Computed values

1. NbSCl [P21/m]: r2SCAN+rVV10 magnetization M 0.0 Bohr magnetons per atom
2. NaLiSO4 [I-4]: G0W0 with spin-orbit coupling calculated bandgap energy 9.8 eV
3. Y2Mn3S6 [C2/m]: r²SCAN calculated bandgap energy 1.4 eV
4. KSbF6 [Fm-3m]: HSE06 calculated lowest direct bandgap 8.01 eV
5. DyGa [Cmcm]: PBE (remark: 4f moments left out) magnetization M 0.0 Bohr magnetons per atom
6. brookite TiO2: r²SCAN ρ 4.12 g/cm^3, E_compound − E_competing phases -146 meV/atom, cohesive energy of the solid 6.78 eV per atom; vs lab value: density 4130 kg/m³ (brookite, calculated from lattice parameters); TiO2 (phase not stated): cohesive energy 435 kcal/mol
7. AcThPSe3 [P21/m]: r2SCAN+rVV10 volume per atom 26 Å³ per atom
8. Na2Hg3S4 [P-1]: r2SCAN+rVV10 volume per atom 25 Å³ per atom
9. CsTlMgSe2 [I-4m2]: HSEsol volume per atom 33 Å³ per atom
10. Sc2SbS3I3 [P21/m]: HSE06 calculated bandgap energy 2.0 eV
11. MgO2 [Pa-3]: HSE06 calculated bandgap energy 6.6 eV; vs lab value: MgO2 (Pa-3): optical gap 4.41 eV (nanostructure, UV-Vis absorption)
12. BaCdSb2 [I4/mmm]: r²SCAN volume per atom 32 Å³ per atom